ThV2O7·2H2O (P-1): calculated and measured properties

Volume
- calculated, r2SCAN: 11.84 Å³/atom
- measured: 11.82 Å³/atom (296 K, diffraction)